Calculated properties

Q: What does HSE06@PBE give for thallium indium disulfide-II?
A: The calculated smallest direct gap is 1.647 eV.
Experimentally, TlInS2 (monoclinic layered, C2/c) has a smallest direct gap of 2.28 eV (300 K, optical measurements).

Task: estimate the PBEsol result for RuRh (C2).
Answer: V/N 13 Å³ per atom

Task: estimate the r²SCAN+rVV10 result for HfPtS2Se2 (P2/m).
Answer: lowest optical-branch frequency at the BZ center (negative for an imaginary mode) -74.42 1/cm

Task: estimate the LDA result for Sc2YLaO6 (Cm, monoclinic) (-1% isotropic strain within the (001) plane).
Answer: first-shell Sc bond distance (max.) 2.235 angstrom and (001) out-of-plane strain 1.249 %

Q: What does rigid-ion Morse (force field) give for magnesium metasilicate (MgSiO3) (Pbcn, orthorhombic) (-4.5% equibiaxial strain in (010), other strain components zero)?
A: The strain energy is 44.66 meV atom⁻¹ and the mean biaxial stress (tension positive) is -16.15 GPa.

Q: What does PBE+rVV10L give for a sheet of SbVSe4 (remark: not the ground state)?
A: The E_vac − EF is 5.4 eV.

Q: What does LDA give for Ti2Zr2HfN5 (R-3m, rhombohedral) (remark: doubtful: it includes the strain energy of another functional's geometry)?
A: The E_form is -2.2 eV per atom.

Q: What does PBE give for PtAg2O2 (R-3m, rhombohedral)?
A: The average nearest-neighbor distance is 2.384 angstrom, the cell parameter a is 3.095 angstrom and the average distance from the Pt site to its 6 nearest neighbors is 2.060 angstrom.

Task: estimate the r2SCAN result for Nb2Pd3Se8 (Pbam, orthorhombic) (+2% equibiaxial strain in (001), other strain components zero).
Answer: electron effective mass m* 0.57 m_0

Q: What does CHGNet 0.3.0+D3(BJ) (machine-learned potential) give for zinc-blende CdTe (F-43m) (+2% biaxial strain in the (111) plane, other dimensions held)?
A: The lowest optical-branch frequency at the BZ center (negative for an imaginary mode) is 105.1 1/cm.

Task: estimate the MACE-MPA-0 (machine-learned potential) result for magnesium tin nitride (MgSnN2) (R3m, rhombohedral) (remark: without LO-TO splitting).
Answer: highest Γ-point phonon frequency 633 1/cm

Task: estimate the PBEsol result for cubic perovskite SRO (under 3 GPa) (remark: not the ground state).
Answer: density of states within about 0.2 eV of the Fermi energy 0.590 states/eV per atom, spin polarization near the Fermi level 8.19 % and maximum spin magnetic moment on a single atom 0.962 Bohr magnetons
Measurements on SrRuO3 (Pnma) at ambient pressure find an ordered moment of 1.4 μB (for Ru, neutron powder diffraction).